Computed values

When Cs<sub>2</sub>PtBi<sub>2</sub> (Cmcm) (in the unit cell of Cs<sub>2</sub>PtSb<sub>2</sub>) is calculated with r2SCAN, the average nearest-neighbor distance is 3.110 angstrom and the average of the 3 shortest interatomic distances from the Bi site is 2.823 angstrom. We ran MVS on LiNbIrIn (F-43m) and found that its electron effective mass m* is 0.35 mₑ. We ran HSE06 on Rb<sub>2</sub>Al<sub>2</sub>As<sub>2</sub>O (C2/m) and found that its calculated electronic band gap is 2.62 eV. We ran LDA+U on CaFeTeO<sub>6</sub> (P312) (parallel spins) and found that its magnetic moment per atom is 0.44 Bohr magnetons per atom. When Na2PbF2I4 (I4/mmm) is calculated with SevenNet-l3i5 (machine-learned potential), the E<sub>f</sub> is -1.19 eV/atom. In the lab, C4H12Al2B12Cl12 (P21/c) at ambient pressure shows a volume of 15.47 Å³/atom (100 K, diffraction). When C<sub>4</sub>H<sub>12</sub>Al<sub>2</sub>B<sub>12</sub>Cl<sub>12</sub> (P2<sub>1</sub>/c) (pressurized to 2 GPa) is calculated with rVV10, the atomic volume is 13.4 Å³/atom. When BaCaTi2O6 (Pmm2) (-1.2% biaxial strain in the (100) plane) is calculated with GW (G₀W₀@r²SCAN), the calculated electronic band gap is 3.80 eV. When Pt<sub>3</sub>Mg (I4/mmm) is calculated with SCAN, the calculated electronic band gap is 0.00 eV. We ran AM05 on MgCdCoAs<sub>2</sub>O<sub>8</sub> (P1) and found that its largest single-site spin moment (m<sub>max</sub>) is 2.577 Bohr magnetons. When KNaMnCl<sub>6</sub> (C2) (parallel spins) is calculated with HSE06, the calculated electronic band gap is 2.53 eV. When ZrO2 (phase not stated) is measured, the band gap is 5.8 eV (indirect). When orthorhombic-I zirconia is calculated with evGW0@PBEsol, the calculated electronic band gap is 5.54 eV. Experiment gives C2H10N2OS3W (P21/c) a = 8.819 Å (single crystal, 293 K, single-crystal diffraction, on the paper's own axes). We ran HSE06+D3 on C2H10N2OS3W (P21/c) and found that its a-axis lattice constant is 8.885 angstrom, its lattice parameter b is 10.59 angstrom, its lattice parameter c is 12.86 angstrom, its mass density is 2.704 g/cm^3, its average nearest-neighbor distance is 1.308 angstrom and its lattice angle β of the conventional cell is 133.4 °. We ran r2SCAN on pyrochlore yttrium ruthenate (biaxially strained by -3% in the (001) plane, cell otherwise fixed) (remark: doubtful) and found that its strain energy E<sub>s</sub> is 35.54 meV atom⁻¹. We ran LDA on Mn2RuAuSb2 (P-4m2) (+3% uniaxial strain along [110], other dimensions held) and found that its calculated electronic band gap is 0.00 eV. When La<sub>2</sub>TiN<sub>2</sub>Te<sub>2</sub> (I4/mmm) is calculated with HSE12s, the calculated min. direct gap is 0.508 eV. We ran BEEF-vdW on AgSc<sub>2</sub>CSn (P4/mmm) and found that its C33 is 147.9 GPa, its C44 is 42.59 GPa, its Hill-averaged Poisson ratio is 0.255, its polycrystalline longitudinal sound velocity is 5.225 km s⁻¹, its transverse wave speed c<sub>T</sub> in a polycrystalline solid is 2.995 km s⁻¹ and its elastic-constant Debye temperature T<sub>D</sub> is 375.0 K. When MgLi<sub>2</sub>SiSe<sub>4</sub> (I-42m) is calculated with PBEsol, the onset of the high-absorption region (α ≥ 10/μm) is 3.217 eV, the R at 589 nm is 19.85 %, the index of refraction n for 589 nm light is 2.607, the extinction coefficient at 589 nm is 0.000, the index of refraction n for 193 nm light is 2.457 and the extinction coefficient at 193 nm is 1.877. As measured, unstrained ScPO4 (pretulite, I41/amd) has a density of 3.71 g/cm³ (calculated from X-ray cell). As measured, unstrained ScPO4 (zircon, I41/amd) has a = 6.574, c = 5.791 Å. We ran r2SCAN on zircon-type scandium phosphate (+1.6% [100] uniaxial strain) and found that its lattice parameter c is 5.778 angstrom, its mass density is 3.645 g/cm^3, its average nearest-neighbor distance is 1.640 angstrom, its smallest first-neighbour distance of scandium is 2.162 angstrom, its longest center-to-vertex distance in the Sc coordination polyhedron is 2.260 angstrom and its strain averaged over the two transverse directions is -0.232 %. When ordered MoS<sub>0.5</sub>Te<sub>1.5</sub> (P3m1) (ordered, space group P3m1, 18% unlike pairs) is calculated with LDA, the E<sub>f</sub> is -0.45 eV/atom. When C<sub>24</sub>H<sub>16</sub>F<sub>4</sub>I<sub>2</sub>N<sub>2</sub> (P-1) (+1.2% [010] uniaxial strain) is calculated with vdW-DF-cx, the calculated min. direct gap is 3.071 eV. When NaLiSc2S4 (P3m1) (-1.5% biaxial strain in the (0001) plane) is calculated with HSE06, the a-axis lattice constant is 3.653 angstrom, the lattice parameter c is 26.02 angstrom, the mass density is 2.740 g/cm^3, the average nearest-neighbor distance is 2.613 angstrom, the smallest first-neighbour distance of lithium is 2.626 angstrom and the longest center-to-vertex distance in the Li coordination polyhedron is 2.754 angstrom. When SrGaTaO<sub>5</sub> (C2/c) (-0.75% [010] uniaxial strain) is calculated with r2SCAN, the atomic volume is 13.7 Å³/atom. When PbZrO3 (R-3) is calculated with PBEsol (remark: doubtful), the direction-averaged hole mass m<sub>h</sub> (harmonic mean) is 1.135 mₑ. We ran PBEsol on TiHf2NbO8 (Cm) (+2.4% uniaxial strain along [001]) (remark: doubtful: the average over energy may be far from the value at the Fermi level itself, and can even change the other way) and found that its D(E) averaged from about 0.4 eV below to about 0.4 eV above E<sub>F</sub> is 0.533 states/eV per atom.